Computed values

crystal; symmetry; case; measured; functional; remark; result
trigonal Mo4SnS6Se4; P3m1, trigonal; at 0.5 gigapascals; -; HSE; -; calculated electronic band gap 0.00 eV
monoclinic Sr2FeNbO6; C2/m, monoclinic; -; -; BLYP; not the ground state; net spin moment 0.50 μ_B/atom
SnBiSe3; R-3; -; -; PET-OMAD-S+D3(BJ) (machine-learned potential); -; "G_VRH 16.95 GPa; Hill Young's modulus EH 44.07 GPa; elastic stiffness constant C11 67.58 GPa; elastic stiffness constant C12 22.72 GPa; elastic stiffness constant C13 25.23 GPa; elastic stiffness constant C33 50.93 GPa"
rhombohedral CaCrF6; R-3, rhombohedral; -; volume 14.54 Å³/atom (diffraction); LDA; -; V/N 12.2 Å3/atom
BaBiPO6; P312; -; -; SevenNet-0 (machine-learned potential); -; V/N 15.1 Å3/atom
MnFe4Co4Ni; P4mm; -3% uniaxial strain along [110]; -; r²SCAN; -; "near-Fermi-level density of states (DOS, window half-width ≈ 0.2 eV) 0.864 states/eV per atom; spin polarization near the Fermi level -57.77 %; largest single-site spin moment (m_max) 3.067 μB"
cubic HfNi4Li; F-43m, cubic; -; -; r2SCAN+rVV10; -; near-Fermi-level density of states (DOS, window half-width ≈ 0.2 eV) 0.802 states/eV per atom
trigonal Sr2Ni3; P-3m1, trigonal; -; -; r²SCAN; -; V/N 25.0 Å3/atom
orthorhombic In3PAs2; Imm2, orthorhombic; under biaxial strain of -0.8% in the (001) plane; -; GFN1-xTB (tight binding); -; V/N 27.4 Å3/atom
trigonal VTi2Si2C5; P3m1, trigonal; -; -; SOGGA11; -; "near-Fermi-level density of states (DOS, window half-width ≈ 0.2 eV) 0.525 states/eV per atom; largest single-site spin moment (m_max) 0.000 μB"
hexagonal WTeO6; P6/mmm, hexagonal; under biaxial strain of -1.2% in the (11-20) plane; -; GGA-PBEsol; doubtful; hole eff. mass (directional harmonic avg.) 1.605 m0
tetragonal RePd2Co; I4/mmm, tetragonal; lattice parameters set to MnPd2Co values; -; GGA-PBEsol; -; "near-Fermi-level density of states (DOS, window half-width ≈ 0.2 eV) 1.188 states/eV per atom; mean Fermi speed 2.958 10⁵ m/s; spin polarization near the Fermi level -20.62 %; largest single-site spin moment (m_max) 0.575 μB; local orbital moment on the most magnetic species 0.074 μB"